Calculated properties

## defect chalcopyrite ZnGa<sub>2</sub>Se<sub>4</sub>
rVV10 results
cell volume per atom: 25.1 Å3/atom

## BeI2 [I41/acd]
BEEF-vdW results
calculated bandgap energy: 4.26 eV

## danburite (CaSi<sub>2</sub>B<sub>2</sub>O<sub>8</sub>)
revPBE results
remark: of the electrons alone, at long wavelengths
refraction index: 1.67
birefringence δ: 0.00653
experiment: refractive index 1.633 (danburite, at 589 nm), size of the birefringence 0.006 (danburite, single crystal, at 589 nm)

## Ca<sub>4</sub>GdO(BO<sub>3</sub>)<sub>3</sub> [#8]
r²SCAN+D3 results
G (polycrystalline average): 43.5 GPa
Young's modulus of a randomly oriented polycrystal: 115 GPa
Poisson's ratio (polycrystalline average): 0.326
elastic stiffness constant C<sub>11</sub>: 178 GPa
elastic stiffness constant C<sub>12</sub>: 71.9 GPa
elastic stiffness constant C<sub>13</sub>: 88.4 GPa

## eulytine (Bi<sub>4</sub>Si<sub>3</sub>O<sub>12</sub>)
RPBE results
lattice parameter a: 10.634 Å
experiment: a = 10.3 Å (eulytite, neutron diffraction)

## BaMnO3 [P63mc], on the r2SCAN+rVV10 structure
HSE06 hybrid DFT results
remark: on the structure from r²SCAN+rVV10, of the electrons alone, at long wavelengths
refraction index: 2.14
birefringence δ: 0.479

## rock-salt AgF [Fm-3m]
optB86b-vdW results
remark: the same as without the splitting, since it is a metal in optB86b-vdW
highest zone-center phonon frequency with LO-TO splitting: 186 cm-1
experiment: zone-centre LO phonon 9.6 THz (NaCl structure)

## chromium boride Cr<sub>3</sub>B<sub>4</sub> [#71]
r2SCAN meta-GGA results
cell volume per atom: 8.2 Å3/atom
experiment: volume 8.20 Å³/atom (diffraction)

## spinel CdCr<sub>2</sub>Se<sub>4</sub> [#227]
r2SCAN meta-GGA results
lattice parameter a: 10.810 Å
experiment: a = 10.721 Å (spinel)

## CeMoO<sub>4</sub>Cl [#7]
PBE0 results
calculated bandgap energy: 3.76 eV

## barium lanthanum indium selenide BaLa<sub>2</sub>In<sub>2</sub>Se<sub>7</sub> [#55], geometry from r2SCAN plus rVV10 nonlocal correlation
G0W0 from r²SCAN results
calculated direct band gap: 1.88 eV

## CsCl-type CsAu [Pm-3m], on the r2SCAN structure
QSGW results
calculated direct band gap: 3.63 eV

## LuAg2 [I4/mmm]
RPBE results
formation energy per atom: -0.30 eV/atom

## zinc blende AlAs [#216]
PBEsol, at 300 K with vibrations, on the crystal relaxed again in that results
cell volume per atom: 23.0 Å3/atom
experiment: volume 22.67 Å³/atom (diffraction)

## zinc blende BAs, single point on the r2SCAN geometry
PBE0 results
calculated bandgap energy: 2.50 eV
experiment: band gap 1.82 eV (zincblende)

## K<sub>2</sub>Ca(CO<sub>3</sub>)<sub>2</sub> [#166]
PBE+D3 results
calculated direct band gap: 4.54 eV

## CrOCl [#59], cell and atomic positions from r²SCAN+U+rVV10
PBE0 results
calculated bandgap energy: 4.08 eV
experiment: band gap 2.8 eV (bulk)

## AlB2-type YSi<sub>2</sub>
DFT (PBEsol) results
lattice parameter a: 4.066 Å
lattice constant c: 3.894 Å
experiment: a = 3.85, c = 4.14 Å (AlB2 type)

## pyrite CoS<sub>2</sub>
PET-OMat (a learned potential that was trained on PBE), at its own relaxed structure and not DFT's results
formation energy per atom: -0.34 eV/atom
experiment: formation enthalpy -36.6 kcal/mol, or -0.529 eV/atom (pyrite, 298 K)

## TiOBr [#59]
MS2 results
formation energy per atom: -2.30 eV/atom

## rock salt EuTe
PBE0 results
Debye characteristic temperature: 189 K
experiment: Debye temperature 140 K (calorimetric, specific heat)

## rock salt YbAs
r²SCAN+D4 results
cell volume per atom: 23.8 Å3/atom
experiment: volume 23.12 Å³/atom (diffraction)

## wittichenite (BiCu<sub>3</sub>S<sub>3</sub>)
vdW-DF-cx results
remark: it relaxed far from the starting structure
lattice parameter a: 6.302 Å
unit-cell edge length b: 7.478 Å
lattice constant c: 10.533 Å
experiment: a = 6.706 Å (300 K, powder XRD, on the paper's own axes)

## Pb<sub>7</sub>O<sub>4</sub>(BO<sub>3</sub>)Br<sub>3</sub> [#15]
optB88-vdW results
formation energy per atom: -1.45 eV/atom

## rubidium lead bromide RbPb<sub>2</sub>Br<sub>5</sub> [#140]
PBE0 results
calculated direct band gap: 4.84 eV
experiment: optical gap 3.51 eV (tetragonal layered, powder, optical absorption spectroscopy)

## CaGeO<sub>3</sub> perovskite [#62]
DFT (PBE) results
cell volume per atom: 10.8 Å3/atom
experiment: volume 10.32 Å³/atom (diffraction)

## HoMnO3 [P63cm]
r²SCAN+rVV10 results
lattice parameter a: 6.056 Å
lattice constant c: 11.393 Å
experiment: a = 6.134, c = 11.406 Å (hexagonal, polycrystal, 298 K, X-ray diffraction)

## B20 RuGe [P213]
vdW-DF2 results
lattice parameter a: 5.070 Å
experiment: a = 4.85 Å (cubic)

## cotunnite (PbCl<sub>2</sub>) [#62]
HSE06, corrected for spin-orbit coupling results
calculated bandgap energy: 4.16 eV
experiment: band gap 4.86 eV (probably a direct gap, at an unstated temperature, from optical spectra, on microcrystals embedded in NaCl)

## anti-La2O3-type Mg<sub>3</sub>Sb<sub>2</sub>
rVV10 results
formation energy per atom: -0.34 eV/atom
experiment: formation enthalpy -300.1 kJ/mol, or -0.6221 eV/atom

## Pd3Si [Pnma]
r²SCAN+rVV10 results
formation energy per atom: -0.61 eV/atom
experiment: formation enthalpy -252.3 kJ/mol

## rock salt KBr
AM05 results
elastic stiffness constant C<sub>33</sub>: 28.8 GPa
elastic stiffness constant C<sub>44</sub>: 5.3 GPa
elastic stiffness constant C<sub>66</sub>: 5.3 GPa
experiment: C44 5.1 GPa (cubic, single crystal, 298 K)